First-principles data

At the HSE level, Be3Zn2SeTe4 (R3m) shows a calculated VBM–CBM gap of 2.2 eV.

At the DFT-LDA level, ZrNbAlC (P-3m1) shows a ΔH_f of -0.6 eV atom⁻¹.

At the GGA-PBEsol level, V2Ni2GeSi (P4mm) shows a volume of 12 Å3/atom.

At the HSE06+BSE level, Sr2CdI6 (P-31m) shows a binding energy of the first direct exciton of 0.626 eV, a lowest dipole-allowed exciton energy of 2.897 eV and a BSE refractive index at 589 nm of 2.172.

At the MACE-MPA-0 (machine-learned potential) level, K2BaMnBr6 (P-3m1) (remark: doubtful: the cell is unstable against strain in DFT) shows an elastic constant C11 of 12.78 GPa, an elastic constant C12 of 3.31 GPa, an elastic constant C13 of 3.32 GPa, an elastic constant C33 of 26.65 GPa and an elastic constant C44 of -20.66 GPa.

At the r²SCAN level, Cu2Ga2SeS3 (C2) shows a ΔH_f of -0.7 eV atom⁻¹.

According to HSE, ScTiS (P4/nmm) has a volume of 18 Å3/atom.

According to r2SCAN-L, MoCu (Amm2) (constrained to the MoAg lattice) has a calculated VBM–CBM gap of 0.0 eV.

At the GGA-PBEsol level, V3Ni2 (I4/mmm) shows a volume of 12 Å3/atom.

At the HISS+SOC level, La3CSb (Pm-3m) shows a calculated VBM–CBM gap of 0.0 eV.

According to r²SCAN, 4H-SiC (P63mc) (-0.5% biaxial strain in the (11-20) plane) has a volume of 10 Å3/atom. As measured, unstrained SiC (R3m) has a volume of 10.33 Å³/atom (diffraction).

According to GGA-PBEsol, VMnAl2 (F-43m) has a bulk modulus of 178 GPa.

According to TPSS, NaLiO2 (P-6m2) has a volume of 11 Å3/atom.

According to rSCAN, RhGa (Pm-3m) (on the lattice of CoGa) has a density of states N(E) averaged over approximately E_F ± 0.2 eV of 0.277 states/eV per atom and an average Fermi velocity of 5.903 10⁵ m/s.

According to PET-OMAD-S (machine-learned potential), cubic diamond (carbon) (strained +3.38% in shear between [001] and [110]) has a lowest Γ-point phonon frequency excluding acoustic modes (imaginary reported as negative) of 1235 cm^-1.

At the GGA-PBEsol level, delafossite PdCoO2 (R-3m) (under 5 GPa) shows an intrinsic resistivity at 300 K of 4 uOhm cm. In the lab, PdCoO2 (delafossite, R-3m) at ambient pressure shows a resistivity of 2100 μΩ cm (along c, 298 K).